Computed values

- Ti2MoCN2 in No. 44: DFT (PBEsol) D(E) averaged from about 0.2 eV below to about 0.2 eV above E_F 0.411 states/eV per atom
- 8H-silicon carbide in No. 186, under biaxial strain of -0.8% in the (10-10) plane: GFN1-xTB (tight binding) CBM effective mass 0.52 m_e [lab value: unstrained SiC (α, wurtzite, P63mc): electron mass = 0.6 m_e]
- CrNiAs in No. 189, under biaxial strain of -2.4% in the (0001) plane: LAK D(E) averaged from about 0.2 eV below to about 0.2 eV above E_F 0.268 states/eV per atom, spin polarisation near the Fermi level 1.41 %, maximum atom-resolved spin moment 3.367 μB [lab value: unstrained CrNiAs (P-62m): ordered moment = 1.25 μB (powder, for Cr, neutron diffraction)]
- MnCu2O3 in Pmmn: PBE+U a-axis length 4.092 Å, lattice parameter b 9.659 Å, cell length c 3.412 Å
- TaNbN2 in P-6m2: PET-OMAD-S (machine-learned potential) B_0 305 GPa
- Sb2SeTe2, 2D slab: WC electron affinity (EA) 4.38 eV
- Mo4SSe7 in Pm: PBE+D3(BJ) volume per atom 19.4 A^3/atom
- Al2O3 (alumina) in No. 160, under biaxial strain of -3% in the (0001) plane: PBE0@PBE calculated min. direct gap 7.006 eV [lab value: unstrained Al2O3 (alpha (corundum), R-3c): optical gap = 8.7 eV (optical absorption)]
- Li4FeNi3O8 in No. 166: DFT (r2SCAN) total magnetic moment per atom 0.50 μB/atom
- Fe2STe, 2D slab, uniaxially strained in-plane by +4.8%, normal to a shortest lattice vector, remaining dimensions unchanged: MACE-MPA-0 (machine-learned potential) elastic strain energy 9.246 meV/atom, σ_2D (uniaxial, tensile positive) 1.756 N/m
- Ta2CSi in No. 59: DFT (PBE) calculated bandgap energy 0.00 eV
- RuMoNi6 in No. 187, pressurized to 2.5 GPa: PET-OMat-S (machine-learned potential) volume per atom 11.6 A^3/atom
- GaAl3S6 in Cm: DFT (r2SCAN) volume per atom 18.9 A^3/atom
- WMoS4, 2D slab: HSE06@PBE ionisation energy 5.99 eV
- KBi2 in No. 227: DFT (PBE) (remark: doubtful) D(E) averaged from about 0.2 eV below to about 0.2 eV above E_F 0.631 states/eV per atom
- HfWSi2 in No. 123: DFT (PBEsol) (remark: doubtful: it includes the strain energy of another functional's geometry) E_form -0.25 eV per atom
- W2TeO9 in No. 123: DFT (r2SCAN) volume per atom 13.6 A^3/atom
- TiSiC2 in P3m1: DFT (LDA) calculated bandgap energy 0.77 eV
- LiSbS2 in No. 123: PW91 (remark: doubtful: it includes the strain energy of another functional's geometry) energy difference ΔE with respect to the P-3m1 phase -6.15 meV/atom
- SmCoGa in No. 62: DFT (PBE) volume per atom 21.4 A^3/atom [lab value: volume = 18.65 Å³/atom (diffraction)]
- MnPS3 in C2/m, +1.6% biaxial strain in the (001) plane: TASK total magnetic moment per atom 0.00 μB/atom
- rocksalt germanium selenide, pressurized to 3 GPa: r2SCAN+rVV10 volume per atom 21.0 A^3/atom [lab value: GeSe (Pnma) at ambient pressure: volume = 22.91 Å³/atom (diffraction)]
- InGa3As2Sb2 in Pm, -2% biaxial strain in the (001) plane: DFT (PBE) maximum first-shell Ga–neighbour separation r_max 2.713 Å, (001) out-of-plane strain 1.070 %
- B1 indium nitride: DFT (r2SCAN) B_0 186 GPa [lab value: bulk modulus = 163 GPa (rock-salt, high-pressure phase, zero-pressure value, energy-dispersive XRD)]
- Ta2O5 (tantalum pentoxide) in No. 59, under uniaxial strain of -1.5% in the [001] direction: DFT (PBE) elastic strain energy 4.617 meV/atom, axial stress under uniaxial loading (tensile positive) -8.155 GPa
- SiGe in No. 194: GFN1-xTB (tight binding) D(E) averaged from about 0.2 eV below to about 0.2 eV above E_F 0.468 states/eV per atom, avg. Fermi velocity v_F 6.437 10⁵ m/s, energy difference ΔE with respect to the P21 phase 381.7 meV/atom
- Sc2CO in P-6m2: DFT (PBE) (remark: without LO-TO splitting) highest Γ-point phonon frequency 523 cm-1
- cubic Ca3AsI3 in No. 221: PET-MAD-S 1.6 (machine-learned potential) Hill-averaged shear modulus G_H 20.40 GPa, modulus of elasticity (Hill average) 50.33 GPa, second-order elastic constant C11 74.03 GPa, second-order elastic constant C12 10.21 GPa, second-order elastic constant C44 15.00 GPa, polycrystalline Poisson's ratio ν (Hill average) 0.234
- C16 Zr2Ni, under uniaxial strain of -3% in the [100] direction: DFT (PBE) cell length c 5.274 Å, theoretical density 7.259 g cm⁻³, average nearest-neighbor distance 2.694 Å, shortest bond length from Zr to its first coordination sphere 2.723 Å, maximum first-shell Zr–neighbour separation r_max 3.490 Å, ⟨ε_⊥⟩ 1.365 % [lab value: unstrained Zr2Ni (I4/mcm): density = 7.234 g/cm³ (single crystal, 293 K); unstrained Zr2Ni (CuAl2 type, I4/mcm): a = 6.49, c = 5.27 Å]
- Sn3PbSeS3 in No. 71: DFT (r2SCAN) total-energy difference E − E(ordered P4/mmm) -8.746 meV/atom
- Ti3MoAl8 in No. 44, under biaxial strain of -3% in the (001) plane: DFT (PBEsol) D(E) averaged from about 0.4 eV below to about 0.4 eV above E_F 0.521 states/eV per atom, elastic strain energy 21.86 meV/atom, average in-plane stress (σ_xx + σ_yy)/2 (tensile > 0) -7.983 GPa
- ScInAl2O6 in No. 164: DFT (PBE) B_0 188 GPa